Crystal	Space group	experimental value	Functional	Remark	Result
NbLuSr2O6	C2/m	-	DFT-HSE06	-	average Lu-site bond length (6 nearest neighbors) 2.202 angstrom
PbFCl-type yttrium fluorosulfide	-	YSF (P63/mmc): volume 19.75 Å³/atom (diffraction)	B3PW91	-	volume 16.2 A^3/atom
Mg2Y3Tl	P-3m1	-	SevenNet-l3i5 (machine-learned potential)	without LO-TO splitting	highest-frequency Γ mode without LO–TO splitting 188 cm-1
InNiCoSb	Pmn2_1	-	PBEsol+DMFT	-	largest local d moment surviving at long times in the paramagnet 0.210 μB; largest unscreened (instantaneous) d-shell local moment 1.369 μB; quasiparticle mass enhancement 1.391